Sr4Ta3O10 [I4/mmm] | r2SCAN+rVV10, with faces that a learned potential relaxed and DFT didn't | energy of formation of a 5 nm nanocrystal based on surface slabs optimised with an ML potential instead of DFT: -3.047 eV atom⁻¹
La2O2(O2) [C2/m], N on O's site | r2SCAN, against HSE06's band edges | donor transition level below the conduction band minimum: 3.30 eV | E_A − E_V: 2.78 eV | energy separation between the deepest defect level and the nearest band edge: 2.50 eV | peak emission energy E_em of the defect: 1.70 eV | classical capture barrier: 0.68 eV
Li2SrSnTe4 [I-42m] | HSE06 | calculated bandgap energy: 1.15 eV
TbCl2F [C2/c] | r²SCAN | interband spacing to the next-higher band at the electron band edge: 0.63 eV | minimum splitting between the top two valence bands near the VBM: 0.05 eV | m_h* along the lightest direction: 0.80 m0 | highest hole effective mass in any crystal direction: 12.06 m0 | energy separation between the VBM and the opposite-spin valence band edge: 0.00 eV | separation ΔE between the top valence band and the next lower band at the hole band edge: 0.22 eV
orthorhombic V6Si5 [No. 72], (101)-oriented surface | PBEsol | E_surf: 2.50 J m-2
orthorhombic Zn3LaGe [No. 63] | r2SCAN+rVV10 | magnetization M: 0.00 μB per atom
rhombohedral Sb2Se2S [No. 166] | rev-vdW-DF2 | average volume per atom: 26.1 Å3/atom
Zr3Si [P42/n] | r²SCAN | mean formation energy of a set of vacancies: 2.59 eV
Cs2MgTe2 [Ibam], (130) surface | r2SCAN+rVV10 | E_surf: 0.23 J m-2
fluorite CeO2 | r²SCAN | G: 78 GPa | tensile modulus: 206 GPa; vs expt.: shear modulus 82.7 GPa (cubic fluorite, ceramic, ultrasonic shear sound speed and XRD density), Young's modulus 200 GPa (ceramic, 297 K)
orthorhombic NbBiO4 [No. 36] | HSE06 | calculated bandgap energy: 3.63 eV; vs expt.: NbBiO4 (phase not stated): band gap 3.5 eV
tetragonal Tl3Ho2 [No. 83], neutral thallium monovacancy, Tl-rich | r²SCAN | formation energy E_f: 0.64 eV